Nb6Cr (C2/m); HSE06; volume 17 Å3/atom
TaCoRh2 (No. 123); HSE06; volume 13 Å3/atom
Pt4Pd3Au5 (No. 8); PET-OMAD-S (machine-learned potential); volume 16 Å3/atom
ordered Cs0.25K0.25Rb0.5MgP (No. 107), +1% isotropic strain within the (100) plane; MACE-MPA-0+D3(BJ) (machine-learned potential); volume 26 Å3/atom
Na3HF2 (No. 71); r²SCAN; volume 13 Å3/atom
Ca4BiTe2Br (I4/mmm), at 0.5 GPa; LDA; volume 29 Å3/atom
HgB2C8N8 (No. 164), -3% isotropic strain within the (0001) plane; rVV10; volume 16 Å3/atom
Sc4Bi3SbSe4 (I4mm); PBEsol; volume 24 Å3/atom
Sn5C3 (I-42m); SCAN+rVV10; volume 20 Å3/atom
CaZnIn (I4/mmm); PBEsol; volume 24 Å3/atom
Tl2H2I3Br (No. 42), -0.5% isotropic strain within the (001) plane; PBEsol; volume 30 Å3/atom
YCd2SbO6 (No. 146); r²SCAN+D3(BJ); volume 13 Å3/atom
BaSrLaHfO6 (Cm); OFR2; volume 16 Å3/atom
ThOsH6 (No. 166), +3% isotropic strain within the (10-10) plane; MACE-MPA-0+D3(BJ) (machine-learned potential); volume 9 Å3/atom
ZnY2ScN (No. 123); PBEsol; volume 19 Å3/atom
GaBr2I (C2/m); HSE06+D3; volume 41 Å3/atom
TaMn2 (No. 139); WC; volume 13 Å3/atom; vs lab value: TaMn2 (P63/mmc): volume 13.26 Å³/atom (diffraction)
Cs3AgTe (P63/m), -0.5% uniaxial strain along [0001]; r²SCAN; volume 49 Å3/atom
V3Ag (No. 223); PBEsol; volume 14 Å3/atom
zinc titanium nitride (No. 156); r²SCAN; volume 11 Å3/atom
Pb5SnTe6 (No. 12), +1.5% isotropic strain within the (100) plane; PET-MAD-S 1.6 (machine-learned potential); volume 35 Å3/atom
ScGaAu2O6 (No. 10); LDA; volume 12 Å3/atom
Pt3Pd5 (No. 166); LAK; volume 16 Å3/atom
Sc2AlN3 (No. 71), +2.4% uniaxial strain parallel to [010]; PBEsol; volume 10 Å3/atom